PBE+D3(BJ) gives rhombohedral As a volume of 20.9 Å^3/atom. In experiments on As (R-3m), the volume is 21.30 Å³/atom (4 K, diffraction). GGA-PBEsol gives L12 AuCu3 in Pm-3m, cubic a lowest ω_opt(Γ) (< 0 if imaginary) of 125.5 1/cm. PBE+U predicts that orthorhombic GdW4Si2 in Pnnm, orthorhombic has a formation energy per atom of -0.09 eV per atom. GGA-PBEsol gives trigonal ordered Ga0.5Al0.5P in P3m1, trigonal a lowest ω_opt(Γ) (< 0 if imaginary) of 85.77 1/cm, a relative permittivity ε_r (electronic contribution, averaged over directions) of 9.447 and a directionally averaged long-wavelength refractive index of 3.074.